{"formula": "Sb3O4Br", "sg": "P4/mmm, No. 123", "xc": "PBEsol", "mean electron effective mass [electron masses]": 0.25}
{"formula": "Ga4CO4", "sg": "I-4", "case": "+1.5% uniaxial strain along [110]", "xc": "r2SCAN", "energy relative to the unstrained cell [meV/atom]": 1.154, "uniaxial stress, positive in tension [GPa]": 1.937}
{"formula": "Ta2Co", "sg": "I4/mcm, No. 140", "xc": "EAM (force field)", "volume [Å³ per atom]": 15.7, "measured": "volume = 15.49 Å³/atom (diffraction)"}
{"formula": "Ag2UO4", "sg": "I4/mmm, No. 139", "xc": "HSE06", "lowest optical phonon at the zone centre (negative if imaginary) [cm⁻¹]": 41.62}
{"formula": "PtNiCu2Al4", "sg": "Pmmm, No. 47", "xc": "r2SCAN", "lattice constant a [Å]": 2.971, "lattice constant b [Å]": 5.875, "lattice constant c [Å]": 5.963, "density [g/cm³]": 7.798, "mean distance to the nearest neighbour [Å]": 2.545}
{"formula": "ScAlSb2S6", "sg": "R3m, No. 160", "xc": "PET-OMAD-S+D3(BJ) (machine-learned potential)", "volume [Å³ per atom]": 20.3}
{"formula": "KSbO2", "sg": "C2/c, No. 15", "xc": "r2SCAN", "shear modulus (Hill average) [GPa]": 18.81, "Young's modulus (Hill average) [GPa]": 47.10, "Poisson's ratio (Hill average)": 0.252, "longitudinal speed of sound in a polycrystal [km/s]": 3.650, "transverse speed of sound in a polycrystal [km/s]": 2.101}
{"formula": "LaPtNiSi", "sg": "R3m, No. 160", "case": "on the lattice of LaPtNiAl", "xc": "PBEsol", "resistivity at 300 K [μΩ cm]": 18.7}
{"formula": "Ga2AsSb", "sg": "P3m1", "case": "at 4 GPa", "xc": "r2SCAN", "lattice constant a [Å]": 4.083, "lattice constant c [Å]": 13.48, "density [g/cm³]": 5.738, "mean distance to the nearest neighbour [Å]": 2.477, "shortest distance from Sb to its first shell of neighbours [Å]": 2.548, "longest distance from Sb to its first shell of neighbours [Å]": 2.610}
{"formula": "HfSe2", "sg": "R-3m, No. 166", "xc": "rVV10", "remark": "without LO-TO splitting", "highest zone-center phonon frequency [cm⁻¹]": 205}
{"formula": "Al5N2P2Sb", "sg": "R3m, No. 160", "case": "+1.5% uniaxial strain along [11-20]", "xc": "PET-OMat-S (machine-learned potential)", "remark": "without LO-TO splitting", "highest zone-center phonon frequency [cm⁻¹]": 696}
{"formula": "InGa3P3As", "sg": "R3m, No. 160", "xc": "evGW@r²SCAN", "calculated band gap [eV]": 1.39}
{"formula": "Sc2LaAl9", "sg": "R-3m, No. 166", "xc": "PBEsol", "elastic constant C33 [GPa]": 161.1, "elastic constant C44 [GPa]": 45.02, "Poisson's ratio (Hill average)": 0.260, "longitudinal speed of sound in a polycrystal [km/s]": 6.483, "transverse speed of sound in a polycrystal [km/s]": 3.693, "elastic Debye temperature [K]": 461.1}
{"formula": "SrCu2SiS4", "sg": "I-42m, No. 121", "xc": "PBEsol", "remark": "without LO-TO splitting", "highest zone-center phonon frequency [cm⁻¹]": 515}
{"formula": "Sr3Sn2O7", "sg": "Cmmm, No. 65", "case": "on the lattice of Ba3Sn2O7", "xc": "r²SCAN+rVV10", "calculated band gap [eV]": 2.44}
{"formula": "AgSr2LaSe4", "sg": "P2/m, No. 10", "xc": "PBEsol", "transverse speed of sound in a polycrystal [km/s]": 2.011, "elastic Debye temperature [K]": 221.7}
{"formula": "SrSb2Sc2O7", "sg": "R32, No. 155", "xc": "MACE-MPA-0 (machine-learned potential)", "elastic constant C44 [GPa]": 8.39, "Poisson's ratio (Hill average)": 0.352, "longitudinal speed of sound in a polycrystal [km/s]": 3.789, "transverse speed of sound in a polycrystal [km/s]": 1.812, "elastic Debye temperature [K]": 224.8}
{"formula": "FeSb2", "sg": "I4/mcm, No. 140", "xc": "LDA", "net magnetic moment [μB per atom]": 0.73}
{"formula": "Ru3Rh", "sg": "P63/mmc, No. 194", "xc": "HSE06", "density of states within about 0.2 eV of the Fermi level [states/eV per atom]": 0.708}
{"formula": "Ti10CdIn", "sg": "C2/m, No. 12", "case": "-2% uniaxial strain along [100]", "xc": "HSE12", "calculated band gap [eV]": 0.00}
{"formula": "InGa2Ge", "sg": "R-3m, No. 166", "xc": "r2SCAN", "resistivity times mean free path, ρλ (in the basal plane) [10⁻¹⁶ Ω m²]": 6.155, "resistivity times mean free path, ρλ (along c) [10⁻¹⁶ Ω m²]": 7.633}
{"formula": "LaCuTe", "sg": "P-6m2, No. 187", "case": "on the lattice of LaPdTe", "xc": "PBEsol", "lowest optical phonon at the zone centre (negative if imaginary) [cm⁻¹]": -37.78}
{"formula": "Mg3ZnN", "sg": "Pm-3m, No. 221", "xc": "r2SCAN", "volume [Å³ per atom]": 15.4}
{"formula": "Ti2GeSi", "sg": "Pmma, No. 51", "xc": "PBEsol", "density of states within about 0.2 eV of the Fermi level [states/eV per atom]": 0.550, "shear modulus (Hill average) [GPa]": 44.87, "Young's modulus (Hill average) [GPa]": 119.3, "Poisson's ratio (Hill average)": 0.330, "longitudinal speed of sound in a polycrystal [km/s]": 6.053, "transverse speed of sound in a polycrystal [km/s]": 3.051}